Calculated properties

Zn3S2Se (P3m1), P3m1 order with 33% unlike pairs | DFT (PBEsol) | energy of formation -0.75 eV/atom
germanium dioxide (GeO2) (C2/c), (001) biaxial strain, ε = +0.8% | PET-OMat-S (machine-learned potential) | volume 16.9 Å³/atom; vs measured: unstrained GeO2 (P42/mnm): volume 9.23 Å³/atom (diffraction)
ordered ZnSe0.5Te0.5 (R3m) | DFT (LDA) | elastic constant C33 105.0 GPa | elastic constant C44 21.31 GPa | Poisson's ratio (Hill average) 0.324 | longitudinal speed of sound in a polycrystal 4.085 km/s | transverse speed of sound in a polycrystal 2.083 km/s | elastic Debye temperature 237.7 K
W2ZrTiN4 (Pmm2) | DFT (PBE) | density of states within about 0.2 eV of the Fermi level 0.477 states/eV per atom
MgSe2Sn (P4/mmm) | DFT (PBEsol) | volume 24.2 Å³/atom
MnN2Sn (P3m1), (0001) biaxial strain, ε = -1.5% | rev-vdW-DF2 | volume 14.3 Å³/atom
CsCl-type MgPd | DFT (PBE) | volume 16.6 Å³/atom; vs measured: volume 15.78 Å³/atom (diffraction)
B6N5P (Cm), (010) biaxial strain, ε = +1% | GFN1-xTB (tight binding) | mean electron mass 1.73 m_e